| Crystal | Space group | System | observed | Functional | Remark | Result |
|---|---|---|---|---|---|---|
| ordered Ga0.5Al0.5P0.5Sb0.5 | Pmm2, no. 25 | - | - | hybrid DFT (HSE06) | doubtful: the step to a band edge, which was taken from another method's bands, may not hold here | calculated band gap 1.00 eV |
| InPS4 | I-4, no. 82 | (001)-plane biaxial strain: -1% | unstrained InPS4 (I-4): band gap = 3.44 eV | RPBE+D3(BJ) | - | calculated smallest direct gap 2.442 eV |
| ordered In0.4Ga0.6As | I-4m2, no. 119 | +2.25% [110] uniaxial strain | - | DFT (LDA) | - | volume 24.5 Å³/atom |
| CrTiCN | Pmmm | +2.4% biaxial strain in the (001) plane | - | DFT-PBEsol | - | net moment 0.00 μB/atom |